CaAuB (P-6m2) by r2SCAN meta-GGA => mean density of states in a window of roughly ±0.2 eV centred on E_F 0.592 states/eV per atom, Drude plasma energy ħω_p averaged over directions 6.549 eV, Drude ħω_p (ab-plane component) 7.613 eV, ω_p ∥ c 3.571 eV, direction-averaged resistivity scaling figure of merit (ρ_0λ) 9.155 10⁻¹⁶ Ω m², in-plane ρλ product 7.252 10⁻¹⁶ Ω m²
ordered MgS0.6Te0.4 (Imm2) by DFT (PBEsol) => volume 26 Å³/atom
AgMgRhH6 (F-43m) by r2SCAN meta-GGA => static dielectric constant κ 19
ordered Mg0.5Zn0.5O (Pmmn), +3% (100) biaxial strain by MN12-SX => calculated E_g^dir 4.440 eV; vs measured: Mg0.5Zn0.5O (alloy, P63mc): band gap = 4.5 eV (film)
MgZr2O5 (Cmcm) by r2SCAN meta-GGA => m_e* 1.58 m_e
W6IrAl (Pm-3) by HSE12 => calculated bandgap energy 0.0 eV
TaW2B6 (R-3m) by r2SCAN+rVV10 (remark: doubtful: the cell and its end members may not have kept one structure) => energy of mixing ΔE_mix (reference states: TaB2 and WB2, both in space group P6/mmm) -17.30 meV per atom
TiGeSi2O8 (Immm) by r2SCAN meta-GGA (remark: without LO-TO splitting) => highest phonon wavenumber at q = 0 (without LO–TO splitting) 909 1/cm
zinc indium selenide (ZnIn2Se4) (R3m) by rVV10 => B_0 40 GPa
CdSn2I4Br2 (C2/m) by r2SCAN+rVV10 => B_0 15 GPa
ordered Cd0.8Hg0.2S (I-4m2) by r2SCAN meta-GGA => m_e* 0.13 m_e
MnRu2Ga (R-3m) by PBEsol+SOC => mean density of states in a window of roughly ±0.4 eV centred on E_F 0.474 states/eV per atom, maximum atom-resolved spin moment 2.506 μ_B, max. abs. orbital moment on a single atom 0.026 μ_B
ordered Sn0.25Si0.25Ge0.5 (P-4m2) by DFT-LDA => volume 24 Å³/atom
2H-SnS2 (P-3m1), +1.5% shear strain between [11-20] and [1-100] by MACE-MPA-0+D3(BJ) (machine-learned potential) => strain energy E_s 0.727 meV per atom, σ_shear 0.703 GPa
YNiAuZn (R3m), under biaxial strain of +2.25% in the (0001) plane, other dimensions fixed by r2SCAN meta-GGA (remark: without LO-TO splitting) => highest phonon wavenumber at q = 0 (without LO–TO splitting) 191 1/cm
HfSnTe4 (C2/m) by BEEF-vdW (remark: doubtful) => mean density of states in a window of roughly ±0.2 eV centred on E_F 0.497 states/eV per atom
CuIrGa2 (Fm-3m) by DFT (PBEsol) (remark: without LO-TO splitting) => highest phonon wavenumber at q = 0 (without LO–TO splitting) 188 1/cm
CsRbK2OI2 (I4mm) by r2SCAN meta-GGA => static dielectric constant κ 6
Ni2In2SnSb (P-4m2) by HISS => calculated bandgap energy 0.0 eV
Ir5LiAl4 (P4/mmm) by DFT (PBEsol) => lowest optical-branch frequency at the BZ center (negative for an imaginary mode) 62.79 1/cm, phonon contribution to the basal-plane electrical resistivity at 300 K 3.364 μΩ·cm, phonon-induced electrical resistivity in the c direction at 300 K 3.890 μΩ·cm, λ_e-ph 0.157, mean free path of electrons at 300 K 44.28 nm
InGa3BP5 (R3m) by MACE-MPA-0 (machine-learned potential) => volume 20 Å³/atom
ordered TeOI3.5Br0.5 (P1), lattice fixed to that of W2O2I7Br by rVV10 => mean nearest-neighbour distance 2.593 Å, avg. NN distance at the Te site (2 neighbors) 2.133 Å
SrPbCdO2ICl (Cm) by DFT (PBEsol) => calculated bandgap energy 2.7 eV
YNi4Sn (Cmmm) by DFT (PBEsol) => cell parameter a 4.975 Å, b 8.771 Å, lattice parameter c 4.057 Å, mass density 8.300 g/cm^3, mean nearest-neighbour distance 2.511 Å
LiAgAl2Te4 (I-42m) by DFT (PBEsol) => elastic modulus C44 16.55 GPa, highest Γ-point phonon frequency of the simulation cell 364.5 1/cm, ν_H 0.335, aggregate compressional wave velocity V_P 3.506 km/s, speed of sound (shear waves, polycrystal) 1.746 km/s, elastic Debye temperature θ_D 189.0 K
Pd2AgZn (Fm-3m), at 4 gigapascals by r2SCAN meta-GGA => lowest optical-branch frequency at the BZ center (negative for an imaginary mode) 149.4 1/cm
K5NaO2Po (P4/mmm) by DFT (PBEsol) (remark: doubtful) => ⟨ε_∞⟩ 4.011, directionally averaged long-wavelength refractive index 2.003
Be4Te3O (P-43m) by HSE06 hybrid DFT => calculated E_g^dir 0.584 eV
Nb4Cu3 (P6/mmm) by DFT (PBEsol) => lowest optical-branch frequency at the BZ center (negative for an imaginary mode) 107.5 1/cm
ZrSiC2 (P6_3mc) by HSE06 hybrid DFT => volume 13 Å³/atom
Zr2In2N (R-3m) by r2SCAN meta-GGA => mean density of states in a window of roughly ±0.2 eV centred on E_F 0.446 states/eV per atom, Drude plasma energy ħω_p averaged over directions 4.160 eV, Drude ħω_p (ab-plane component) 4.504 eV, ω_p ∥ c 3.368 eV, direction-averaged resistivity scaling figure of merit (ρ_0λ) 16.88 10⁻¹⁶ Ω m², in-plane ρλ product 16.02 10⁻¹⁶ Ω m²
ZrPtSTe3 (Pm) by r2SCAN+D3(BJ) => cell parameter a 6.140 Å, b 3.867 Å, lattice parameter c 6.475 Å, mass density 7.572 g/cm^3, mean nearest-neighbour distance 2.597 Å, Te–neighbour distance averaged over the 3 closest atoms 2.841 Å